| Formula | Symmetry | System | Method | Remark | Result | experiment |
|---|---|---|---|---|---|---|
| monoclinic ScMo₅ | C2/m, No. 12 | - | GGA-PBEsol | - | density of electronic states g(E) within roughly 0.2 eV on either side of the Fermi level 0.677 states/eV per atom; Voigt–Reuss–Hill shear modulus 96.26 GPa; aggregate Young's modulus Y (VRH) 251.5 GPa; ν_VRH 0.306; aggregate compressional wave velocity V_P 6.136 km/s; shear sound speed (polycrystalline) 3.242 km/s | - |
| MnCo4Al2In | Pmmm | - | AM05 | - | density of electronic states g(E) within roughly 0.2 eV on either side of the Fermi level 0.603 states/eV per atom; spin polarisation near the Fermi level 42.13 %; largest atomic spin magnetic moment 2.931 μ_B | - |
| orthorhombic CrMn₃Ni₂ | Amm2, No. 38 | biaxial ε_∥ = +1.6%, (001) plane | r²SCAN | - | density of electronic states g(E) within roughly 0.2 eV on either side of the Fermi level 1.293 states/eV per atom; elastic strain energy 7.408 meV atom⁻¹; half-trace of the in-plane stress tensor (compression negative) 6.928 GPa | - |
| tetragonal Cu₅AgP | P4/mmm, No. 123 | under +2.25% shear between [110] and [001] | GGA-PBEsol | - | density of electronic states g(E) within roughly 0.2 eV on either side of the Fermi level 0.339 states/eV per atom; elastic strain energy 0.819 meV atom⁻¹; shear stress σ_s 0.995 GPa | - |
| SrCu2O3 | Cmmm | - | vdW-DF | - | density of electronic states g(E) within roughly 0.2 eV on either side of the Fermi level 0.315 states/eV per atom | - |
| tetragonal Pb₂Cr₃As₂O₂ | I4̄m2, No. 119 | - | TM | doubtful | density of electronic states g(E) within roughly 0.2 eV on either side of the Fermi level 0.603 states/eV per atom; spin polarisation near the Fermi level 58.21 %; largest atomic spin magnetic moment 3.140 μ_B | - |
| rhombohedral Ga₄AlN₂As₃ | R3m, No. 160 | at p = 10 GPa | revTPSS | - | density of electronic states g(E) within roughly 0.2 eV on either side of the Fermi level 0.092 states/eV per atom | - |
| tetragonal UIrGa₅ | P4/mmm, No. 123 | +1.5% uniaxial deformation along [100], cell otherwise fixed | HSE | - | density of electronic states g(E) within roughly 0.2 eV on either side of the Fermi level 0.453 states/eV per atom; elastic strain energy -1.006 meV atom⁻¹; stress along the uniaxial loading direction (positive for tension) 1.599 GPa | - |
| trigonal IrRu₄Ag | P3m1, No. 156 | - | optB86b-vdW | - | density of electronic states g(E) within roughly 0.2 eV on either side of the Fermi level 0.906 states/eV per atom | - |
| L12 Mn₃Ge | Pm3̄m, No. 221 | biaxial ε_∥ = -0.8%, (111) plane | GAM | - | density of electronic states g(E) within roughly 0.2 eV on either side of the Fermi level 1.224 states/eV per atom; mean Fermi velocity ⟨v_F⟩ 2.573 10⁵ m/s; spin polarisation near the Fermi level -50.27 %; largest atomic spin magnetic moment 3.549 μ_B; elastic strain energy 1.361 meV atom⁻¹; half-trace of the in-plane stress tensor (compression negative) -1.011 GPa | unstrained Mn3Ge (Pm-3m): ordered moment 0.87 μB (powder, for Mn, saturation magnetisation per Mn) |
| trigonal TiCuB | P3̄m1, No. 164 | biaxial ε_∥ = -3%, (0001) plane | MS-PBEl | doubtful: the average over energy may be far from the value at the Fermi level itself, and can even change the other way | density of electronic states g(E) within roughly 0.2 eV on either side of the Fermi level 0.531 states/eV per atom | - |
| Y2Mn2Ga2B | C2/m | -1% biaxial strain in the (100) plane | HSE | - | density of electronic states g(E) within roughly 0.2 eV on either side of the Fermi level 0.343 states/eV per atom; elastic strain energy 2.094 meV atom⁻¹; half-trace of the in-plane stress tensor (compression negative) -2.098 GPa | - |
| cubic VAu | Pm3̄m, No. 221 | - | WC | doubtful | density of electronic states g(E) within roughly 0.2 eV on either side of the Fermi level 0.948 states/eV per atom | - |
| rhombohedral Y₂IrCo₃ | R3̄m, No. 166 | - | r²SCAN | - | density of electronic states g(E) within roughly 0.2 eV on either side of the Fermi level 0.671 states/eV per atom; spin polarisation near the Fermi level -67.70 %; largest atomic spin magnetic moment 1.717 μ_B | - |
| tetragonal Al₃Ni₄ | I4/mmm, No. 139 | at the lattice parameters of Ti₃Ni₄ | r²SCAN | - | density of electronic states g(E) within roughly 0.2 eV on either side of the Fermi level 0.644 states/eV per atom | - |
| rhombohedral TiGaO₃ | R3c, No. 161 | - | v2-sregTM | - | density of electronic states g(E) within roughly 0.2 eV on either side of the Fermi level 0.610 states/eV per atom; spin polarisation near the Fermi level 99.58 %; largest atomic spin magnetic moment 0.862 μ_B | - |
| MgIrZn2O6 | R3 | at 5 GPa | MS1 | - | density of electronic states g(E) within roughly 0.2 eV on either side of the Fermi level 0.613 states/eV per atom | - |
| tetragonal SrPtGa₂Si | I4mm, No. 107 | at p = 7.5 GPa | SCAN | - | density of electronic states g(E) within roughly 0.2 eV on either side of the Fermi level 0.355 states/eV per atom | - |
| hexagonal Zr₃O | P6₃22, No. 182 | at p = 20 GPa | TM | - | density of electronic states g(E) within roughly 0.2 eV on either side of the Fermi level 0.578 states/eV per atom | - |
| TaPd2Cu | P4/mmm | on the lattice of TaAu2Cu | mBEEF | - | density of electronic states g(E) within roughly 0.2 eV on either side of the Fermi level 0.553 states/eV per atom; mean Fermi velocity ⟨v_F⟩ 4.773 10⁵ m/s | - |
| rhombohedral Ca₂AgPt₃ | R3̄m, No. 166 | - | r²SCAN | - | density of electronic states g(E) within roughly 0.2 eV on either side of the Fermi level 0.517 states/eV per atom | - |
| tetragonal V₄Zn₄Co | I4/mmm, No. 139 | - | OFR2 | - | density of electronic states g(E) within roughly 0.2 eV on either side of the Fermi level 0.677 states/eV per atom | - |
| A15 V₃Pd | Pm3̄n, No. 223 | under +2.25% shear between [001] and [110] | HSE | - | density of electronic states g(E) within roughly 0.2 eV on either side of the Fermi level 1.125 states/eV per atom; elastic strain energy 1.651 meV atom⁻¹; shear stress σ_s 1.745 GPa | - |
| SnSi8C | R3m | at 6 GPa | GGA-PBEsol | - | density of electronic states g(E) within roughly 0.2 eV on either side of the Fermi level 0.181 states/eV per atom | - |